Computed values

double perovskite TaAlCa2O6; LDA; clamped-ion dielectric permittivity ε(∞) 4.37
Sn2ZnSr2OS6 in P-42_1m; PBE0; calculated minimum vertical gap between the valence and conduction bands 3.91 eV; vs measured: band gap = 3.52 eV
spinel Cr2ZnO4; r²SCAN; length of lattice vector a 8.316 Å; vs measured: a = 8.317 Å (cubic spinel, powder, 300 K, X-ray diffraction)
rock-salt CsF in Fm-3m; B3LYP; V/N 29.0 Å^3/atom; vs measured: volume = 27.11 Å³/atom (diffraction)
AlB2-type TaB2 in P6/mmm; PBE+D3; bulk modulus B 320 GPa; vs measured: bulk modulus = 336.3 GPa (AlB2-type hexagonal, powder, equation of state from high-pressure X-ray diffraction)
cubic Laves phase Pt2Ce; r²SCAN+rVV10; spin magnetic moment μ_S on the cerium atom 0.99 Bohr magnetons
β-GaS in P6_3/mmc; revPBE+D3; static k value 9.0; vs measured: static permittivity = 8.63 (average over crystal directions)
MnB4 in P21/c; BLYP; bulk modulus B 242 GPa; vs measured: bulk modulus = 254 GPa (monoclinic, Peierls-distorted, synchrotron powder X-ray diffraction in diamond anvil cell)
Cr2ZnSe4 in Fd-3m; r²SCAN; V/N 20.9 Å^3/atom
antifluorite Rb2O; r²SCAN; calculated band gap 1.83 eV
cubic Laves phase Pt2Gd; PBE+D3; length of lattice vector a 7.634 Å; vs measured: a = 7.635 Å (MgCu2 type, X-ray diffraction)
rock-salt AgCl in Fm-3m; vdW-DF2; bulk modulus B 38 GPa; vs measured: bulk modulus = 44.1 GPa (298 K, adiabatic)
SnNiZr half-Heusler; RPBE; aggregate shear modulus 69.6 GPa; Young's modulus (isotropic average) 174 GPa; effective isotropic Poisson ratio 0.246; second-order elastic constant C11 219 GPa; second-order elastic constant C12 61.8 GPa; second-order elastic constant C13 61.8 GPa; vs measured: shear modulus = 75.1 GPa (half-Heusler, isotropic polycrystal, printed as c44, RUS), Young's modulus = 214 GPa (half-Heusler, polycrystal, RUS), Poisson's ratio = 0.262 (half-Heusler, polycrystal, RUS)
orthorhombic SrPbO3 in Pnma; rev-vdW-DF2; formation energy per atom -1.88 eV atom⁻¹; vs measured: formation enthalpy = -949.4 kJ/mol (powder, 298.15 K, isoperibol solution calorimetry in 6M HCl)
monoclinic CrS; PBE+D3 (remark: D3 may have made this false); spin magnetic moment μ_S on the chromium atom 3.03 Bohr magnetons; vs measured: ordered moment = 3.4 μB (for Cr, 77 K)
Hg2SO4 in P2/c; vdW-DF-cx; formation energy per atom -0.97 eV atom⁻¹; vs measured: formation enthalpy = -175 kcal/mol (calorimetry)